Calculated properties

Crystal, Symmetry, Case, Theory, Remark, Result, experiment
CrB-type scandium monosilicide, -, -, DFT (PBEsol), without LO-TO splitting, top optical phonon 400 cm-1, -
Ag3Ir, #187, -, r2SCAN meta-GGA, -, "density of states within about 0.2 eV of the Fermi level 0.640 states/eV per atom; mean Fermi velocity 5.137 10⁵ m/s; Drude plasma energy (mean over directions) 7.115 eV; Drude plasma energy (in the basal plane) 7.793 eV; Drude plasma energy (along c) 5.516 eV; resistivity times mean free path, ρλ (mean over directions) 8.763 10⁻¹⁶ Ω m²", -
molybdenum diboride, #194, -, DFT (PBEsol), without LO-TO splitting, top optical phonon 771 cm-1, -
ordered Zr0.75Hf0.25N, #65, -, PET-OMat-S (machine-learned potential), -, volume 12 Å³/atom, -
AgRhRuTi, #216, -, MACE-MPA-0 (machine-learned potential), -, lowest optical phonon at the zone centre (negative if imaginary) 126.4 cm⁻¹, -
B2 CuPd, -, -, DFT (PBEsol), -, bulk modulus 185 GPa, -
boron nitride, #216, under biaxial strain of -3% in the (110) plane, DFT (PBEsol), without LO-TO splitting, top optical phonon 1159 cm-1, "unstrained BN (zinc blende (cubic), F-43m): highest zone-centre phonon = 1056 cm⁻¹ (Raman scattering)"
hcp rhenium, -, under biaxial strain of -2.4% in the (0001) plane, DFT (PBEsol), -, lattice constant a 2.685 Å; lattice constant c 4.512 Å; density 21.96 g/cm³; mean distance to the nearest neighbour 2.685 Å; shortest distance from Re to its first shell of neighbours 2.685 Å; longest distance from Re to its first shell of neighbours 2.737 Å, "unstrained Re (P63/mmc): density = 21.02 g/cm³ (given as specific gravity); unstrained Re (hexagonal, P63/mmc): a = 2.761, c = 4.458 Å"
WZ indium(III) arsenide, -, -, DFT (PBEsol), without LO-TO splitting, top optical phonon 211 cm-1, "InAs (P63mc): highest zone-centre phonon = 217.2 cm⁻¹ (nanostructure, 78 K, Raman scattering)"
In2AlNAs2, I-4m2, -, PET-OMAD-S (machine-learned potential), -, volume 22 Å³/atom, -
L12 In3Sc, -, -, WC, -, density of states within about 0.2 eV of the Fermi level 0.485 states/eV per atom, -
cubic Laves phase Ir2La, -, -, DFT (PBEsol), -, volume 19 Å³/atom, volume = 18.92 Å³/atom (diffraction)